Benchmark for hauerite (MnS2) (Pa-3)

### Lattice constant a
| source | value | notes |
|---|---|---|
| AM05 | 5.427 Å | calculated |
| vdW-DF-cx | 5.468 Å | calculated |
| r2SCAN+D4 | 6.024 Å | calculated |
| DFT-r2SCAN | 6.057 Å | calculated |
| PBE+D3 | 5.463 Å | calculated |
| DFT-PBEsol | 5.436 Å | calculated |
| DFT-HSE06 | 6.106 Å | calculated |
| HSEsol | 6.029 Å | calculated |
| rVV10 | 5.591 Å | calculated |
| DFT-PBE | 5.987 Å | calculated |
| RPBE | 6.119 Å | calculated |
| DFT (LDA) | 5.392 Å | calculated |
| PBE0 | 6.106 Å | calculated |
| SCAN | 6.039 Å | calculated |
| experiment | 6.101 Å | pyrite, 301 K, X-ray diffraction |
| experiment | 6.102 Å | pyrite, 293 K |

### Bulk modulus
| source | value | notes |
|---|---|---|
| revTPSS | 56.7 GPa | calculated |
| r2SCAN+D4 | 67.6 GPa | calculated |
| LAK | 66.4 GPa | calculated |
| DFT-r2SCAN | 66 GPa | calculated |
| PBE0 | 66.7 GPa | calculated |
| DFT-PBEsol | 163 GPa | calculated |
| r2SCAN+rVV10 | 68 GPa | calculated |
| DFT (LDA) | 176 GPa | calculated |
| rev-vdW-DF2 | 146 GPa | calculated |
| DFT-PBE | 46.1 GPa | calculated |
| r2SCAN, Reuss's bound at 300 K | 63.4 GPa | calculated |
| DFT-HSE06 | 66 GPa | calculated |
| vdW-DF2 | 51.8 GPa | calculated |
| vdW-DF-cx | 155 GPa | calculated |
| experiment | 76 GPa | hauerite, powder, isothermal, static compression |
| experiment | 65.9 GPa | pyrite, powder, 300 K, synchrotron XRD in diamond anvil cell |

### Volume
| source | value | notes |
|---|---|---|
| DFT-HSE06 | 18.97 Å³/atom | calculated |
| B3LYP | 19.9 Å³/atom | calculated |
| r2SCAN, at 300 K with vibrations | 18.75 Å³/atom | calculated |
| PBE0 | 18.97 Å³/atom | calculated |
| PBE+U | 19.68 Å³/atom | calculated |
| vdW-DF3-opt2 | 13.81 Å³/atom | calculated |
| AM05 | 13.32 Å³/atom | calculated |
| r2SCAN+D4 | 18.22 Å³/atom | calculated |
| RPBE | 19.09 Å³/atom | calculated |
| DFT-PBEsol | 13.39 Å³/atom | calculated |
| DFT (LDA) | 13.07 Å³/atom | calculated |
| DFT-r2SCAN | 18.51 Å³/atom | calculated |
| DFT-PBE | 17.89 Å³/atom | calculated |
| vdW-DF-cx | 13.63 Å³/atom | calculated |
| experiment | 18.76 Å³/atom | diffraction |